Q: What does r2SCAN give for BiSbS3 [Immm]?
A: The cell volume per atom is 25.4 A^3/atom.

Q: What does PBEsol give for TiSn2SiO8 [P3m1] (P = 1 GPa)?
A: The a-axis length is 5.854 angstrom, the lattice parameter c is 9.736 angstrom, the crystal density is 2.537 g/cm³, the average nearest-neighbor distance is 1.732 angstrom, the minimum distance from Ti to its nearest neighbors is 1.769 angstrom and the maximum first-shell bond length around titanium is 1.799 angstrom.

Q: What does PBEsol give for NiAs-type nickel bismuthide (under biaxial strain of -0.8% in the (11-20) plane)?
A: The lattice strain perpendicular to the (11-20) planes is 0.879 %.

Q: What does PET-OMAD-S (machine-learned potential) give for zirconium tantalum carbide (ZrTa2C3) [P2/m]?
A: The relative energy E_rel (reference: P21/m ordering) is 15.81 meV per atom.

Q: What does GFN1-xTB (tight binding) give for Ga2Al2As3Bi [Pm] (under biaxial strain of +3% in the (001) plane)?
A: The energy difference ΔE with respect to the unstrained lattice is 12.18 meV per atom and the half-trace of the in-plane stress tensor (compression negative) is 2.337 GPa.

Task: estimate the PBE result for zinc-blende silicon carbide (under biaxial strain of -2% in the (001) plane).
Answer: cell volume per atom 10.2 A^3/atom
When unstrained SiC (F-43m) is measured, the volume is 10.35 Å³/atom (diffraction).

Task: estimate the PBE+D3(BJ) result for sellaite (magnesium fluoride) (under biaxial strain of +1% in the (001) plane).
Answer: calculated minimum direct energy gap 6.915 eV
When unstrained MgF2 (P42/mnm) is measured, the optical gap is 11.8 eV (single crystal).

Q: What does PET-MAD-S 1.6 (machine-learned potential) give for indium gallium telluride (InGaTe2) [I222] (under biaxial strain of -3% in the (001) plane)?
A: The energy difference ΔE with respect to the unstrained lattice is 8.622 meV per atom and the half-trace of the in-plane stress tensor (compression negative) is -1.524 GPa.

Q: What does PET-OMAD-S (machine-learned potential) give for scandium aluminum nitride (ScAlN2) [P3m1] (under uniaxial strain of -3.6% in the [11-20] direction)?
A: The cell volume per atom is 12.1 A^3/atom.

Task: estimate the PBEsol result for MnCoC2O6 [R-3].
Answer: ΔHf -1.29 eV per atom

Task: estimate the LDA result for BaSnSbCl [Amm2] (using the PbSnSbCl cell parameters).
Answer: density of states within about 0.2 eV of the Fermi energy 0.284 states/eV per atom and average Fermi velocity 7.099 10⁵ m/s

Task: estimate the PET-MAD-S 1.6 (machine-learned potential) result for cubic gallium nitride (under uniaxial strain of +3% in the [111] direction).
Answer: cell volume per atom 11.6 A^3/atom
As measured, unstrained GaN (P63mc) has a volume of 11.52 Å³/atom (diffraction).

Task: estimate the PET-OMat-S+D3(BJ) (machine-learned potential) result for scandium indium gallium nitride (Sc2In2GaN5) [R3m] (under biaxial strain of +0.75% in the (0001) plane).
Answer: cell volume per atom 11.6 A^3/atom

Task: estimate the LDA result for the Zn-Pt-In compound ZnPt2In3 [R3m].
Answer: calculated VBM–CBM gap 0.00 eV

Q: What does PBEsol+U give for titanium orthosilicate (TiSiO4) [P2] (remark: doubtful)?
A: The hole eff. mass (directional harmonic avg.) is 2.148 m_0.

Task: estimate the PBE result for the Tm-La-Co-Cu compound Tm12La3Co2Cu [P-62m].
Answer: a-axis length 12.68 angstrom and lattice parameter c 3.634 angstrom

Q: What does LDA give for NbPC [R-3m]?
A: The calculated VBM–CBM gap is 0.00 eV.

Q: What does PBE+D3(BJ) give for the Ni-In-Bi compound NiIn2Bi2 [I4mm]?
A: The crystal density is 9.742 g/cm³, the average nearest-neighbor distance is 2.967 angstrom, the a-axis length is 3.220 angstrom, the lattice parameter c is 23.22 angstrom and the average nearest-neighbor distance at the 12-coordinate Ni site is 2.943 angstrom.

Task: estimate the PBE+D3(BJ) result for indium aluminum gallium oxide (In2AlGaO6) [R3] (under biaxial strain of +2.4% in the (0001) plane).
Answer: calculated VBM–CBM gap 1.55 eV

Task: estimate the PBE+D3(BJ) result for molybdenum niobium sulfide (MoNbS4) [P-6m2] (under biaxial strain of -1.2% in the (0001) plane).
Answer: a-axis length 3.187 angstrom, lattice parameter c 12.00 angstrom, crystal density 4.987 g/cm³, average nearest-neighbor distance 2.425 angstrom, minimum distance from S to its nearest neighbors 2.406 angstrom and maximum first-shell bond length around sulfur 2.444 angstrom

Task: estimate the PBE result for the Sr-Mg compound SrMg2 [Cmcm].
Answer: density of states within about 0.4 eV of the Fermi energy 0.680 states/eV per atom and relative energy E_rel (reference: P63/mmc structure) 78.42 meV per atom

Q: What does r2SCAN give for the Pd-Au compound PdAu [Imma] (remark: doubtful)?
A: The density of states within about 0.4 eV of the Fermi energy is 0.618 states/eV per atom.

Q: What does rVV10 give for CsCl-type LuIr?
A: The calculated VBM–CBM gap is 0.00 eV.

Q: What does MS2 give for Zn3SeTe2 [P3m1]?
A: The cell volume per atom is 26.1 A^3/atom.